Calculated properties

Crystal; Space group; Case; observed; Method; Remark; Result
bcc Al; -; -; Al (Fm-3m): volume = 16.60 Å³/atom (diffraction); DFT (PBEsol); -; average volume per atom 16.6 Å³ per atom
B2 AgGd; Pm-3m; -; -; DFT (PBEsol); -; net magnetization 3.59 Bohr magnetons per atom
Ti3MoS8; P-6m2; +0.8% uniaxial strain along [11-20]; -; GFN1-xTB (tight binding); -; average volume per atom 17.4 Å³ per atom
In2GaAlO6 (indium gallium aluminum oxide); Cm; -; -; DFT (LDA); -; electron effective mass 0.24 m0
Cu; Fm-3m; -; shear modulus = 45 GPa (291 K), Young's modulus = 120 GPa (hard drawn), C11 = 166.1 GPa (fcc, single crystal, 298 K, adiabatic), C12 = 121 GPa (fcc, single crystal); DFT (PBEsol); -; "density of electronic states g(E) within roughly 0.2 eV on either side of the Fermi level 0.296 states/eV per atom; avg. Fermi velocity vF 10.97 10⁵ m/s; isotropic shear modulus μ (Hill approximation) 59.18 GPa; VRH-averaged elastic modulus E 158.7 GPa; elastic stiffness constant C11 206.3 GPa; elastic stiffness constant C12 146.0 GPa"
LiCrSSe; Cm; -; -; DFT (PBEsol); -; E_f -0.92 eV per atom
WTi3Si2Ta2; Pm; -; -; DFT (PBEsol); -; density of electronic states g(E) within roughly 0.2 eV on either side of the Fermi level 1.222 states/eV per atom
Au-Ag-Pd-In compound Au9Ag2PdIn3; P3m1; -; -; DFT (PBE); -; density of electronic states g(E) within roughly 0.4 eV on either side of the Fermi level 0.339 states/eV per atom
Eu4Ti3O10 (europium titanium oxide); I4/mmm; -; -; PBE+U; -; average volume per atom 12.9 Å³ per atom
Na2GeO3; Cmc21; P = 15 GPa; -; AM05; -; electron effective mass 0.44 m0
MgGeTi2O6; R3; -1.5% biaxial strain parallel to (11-20); -; DFT (PBEsol); -; "direction-averaged hole mass mh (harmonic mean) 5.834 m0; energy relative to the unstrained structure 3.647 meV per atom; ⟨σ∥⟩ (tension positive) -3.434 GPa"
MoW3GeSi7; Imm2; +1.2% biaxial strain parallel to (001); -; DFT (PBEsol); -; average volume per atom 13.9 Å³ per atom
MgZn4O5 (magnesium zinc oxide); C2/m; -; -; DFT (PBEsol); without LO-TO splitting; highest-frequency Γ mode without LO–TO splitting 506 cm^-1
GeIn2S2Te2; I-4m2; -; -; PET-OMat-S (machine-learned potential); without LO-TO splitting; highest-frequency Γ mode without LO–TO splitting 224 cm^-1
Sm-Ni-Fe-Sn compound SmNiFeSn2; I-4m2; -; -; DFT (PBEsol); -; "cell parameter a 4.361 Å; unit-cell parameter c 10.65 Å; calculated density 8.235 g/cm3; average distance from each atom to its closest neighbor 2.682 Å"
Hg6Si2O7; -; nanosheet, uniaxial Δa/a0 = +1.2%, with a the shortest lattice vector; -; DFT (LDA); -; E_vac − E_VBM 4.99 eV